Formula & Space group & System & Method & Remark & Result & measured \\
\hline
L10 NiFe & P4/mmm, #123 & uniaxial strain ε = +0.5% along [100] & GGA-PBEsol & - & c-axis length 3.524 angstrom; density ρ 8.820 g/cm3; ⟨dNN⟩ 2.468 angstrom; minimum first-shell distance around Ni 2.468 angstrom; maximum distance from Ni to its first-shell neighbors 2.483 angstrom & unstrained NiFe (tetrataenite, P4/mmm): density 8.275 g/cm³ (calculated from cell); unstrained NiFe (tetrataenite, tetraauricupride type, P4/mmm): a = 2.533, c = 3.582 Å (primitive tetragonal cell, Z=1) \\
Sn4PtTe10 & P-3m1, #164 & - & r²SCAN & - & N(E) within ~0.4 eV of EF 0.484 states/eV per atom & - \\
CrTiNbN3 & P-3m1 & +3.6% uniaxial strain along [0001] & GGA-PBEsol & - & N(E) within ~0.4 eV of EF 0.503 states/eV per atom; degree of spin polarisation around EF 12.11 %; largest on-site spin moment 2.242 Bohr magnetons; axial stress under uniaxial loading (tensile positive) 9.410 GPa & - \\
SnPtSe4 & P-3m1, #164 & - & GGA-PBE & doubtful: it includes the strain energy of another functional's geometry & formation energy from the elements -0.3 eV per atom & - \\
HfZrGeSiO8 & I-4, #82 & +0.8% (001) biaxial strain & PET-MAD-S 1.6+D3(BJ) (machine-learned potential) & - & V/N 10 Å³ per atom & - \\
Ta2Nb2VN5 & C2/m, #12 & - & GGA-PBEsol & - & V/N 10 Å³ per atom & - \\
Ti2Ta3C3Sn2 & P3m1, #156 & - & PET-OMat-S (machine-learned potential) & - & V/N 18 Å³ per atom & - \\
T2-MgAl2C2 & - & +2.4% (0001) biaxial strain & GGA-PBEsol & - & (0001) out-of-plane strain -1.011 % & - \\
GeSc2Se2Te2 & Imm2, #44 & - & GGA-PBE & - & formation energy from the elements -1.0 eV per atom & - \\
GeSnS2Se2 & - & freestanding sheet, in-plane strain: +2.4%, biaxial & PET-OMAD-S (machine-learned potential) & - & strain energy per atom 11.68 meV per atom; average in-plane stress σ2D (+ tensile, − compressive) 1.964 N/m & - \\
Ti2CGe MAX phase & - & - & PET-OMat-S (machine-learned potential) & - & formation energy from the elements -0.8 eV per atom & - \\
rutile-type MgF2 & - & -2% (001) biaxial strain & GGA-PBE & - & strain energy per atom 5.909 meV per atom; mean in-plane stress σ∥ (positive = tensile) -3.774 GPa & - \\
α-LiGaO2 & - & uniaxial strain ε = -0.5% along [0001] & GW (G0W0 from PBE) & - & calculated E_gap 6.1 eV & LiGaO2 (Pna21): optical gap 5.6 eV (at an unstated temperature, on a sample made by ion exchange) \\
BiAuNiSn & P3m1 & - & LDA & - & N(E) within ~0.2 eV of EF 0.440 states/eV per atom; average vF 7.773 10⁵ m/s & - \\
W3MoS4Se4 & Pmm2 & -2% biaxial strain in the (010) plane & PBE+D3(BJ) & - & calculated E_gap 0.9 eV & - \\
Ga3AlN4 & P3m1, #156 & - & GGA-PBEsol & - & V/N 11 Å³ per atom & - \\
Sr2PdO3 & Immm & +2% uniaxial strain along [001], other dimensions held & PET-OMat-S+D3(BJ) (machine-learned potential) & - & strain energy per atom 4.485 meV per atom; axial stress under uniaxial loading (tensile positive) 4.550 GPa & - \\
YInO3 & R32 & - & r²SCAN & - & V/N 14 Å³ per atom & YInO3 (P63cm): volume 13.86 Å³/atom (diffraction) \\
Ta2O5 & Cmmm, #65 & uniaxial strain ε = -3% along [100] & GGA-PBE & without LO-TO splitting & top zone-centre optical mode 843 cm-1 & - \\
In2Ga5AlN8 & P3m1, #156 & +1.6% equibiaxial strain in (0001), other strain components zero & GGA-PBE & - & average electron effective mass 0.11 m_e & - \\
Cd6S4SeTe & P3m1 & - & Stillinger-Weber (force field) & without LO-TO splitting & top zone-centre optical mode 367 cm-1 & - \\
GeSe & F-43m, #216 & - & LDA & doubtful: it includes the strain energy of another functional's geometry & ΔE relative to the B1 phase 388.0 meV per atom & - \\
InGaAl2O6 & Cm & - & MACE-MPA-0 (machine-learned potential) & - & formation energy from the elements -2.4 eV per atom & - \\
fcc Cu & - & - & MS2 & - & V/N 11 Å³ per atom & volume 11.49 Å³/atom (180 K, diffraction) \\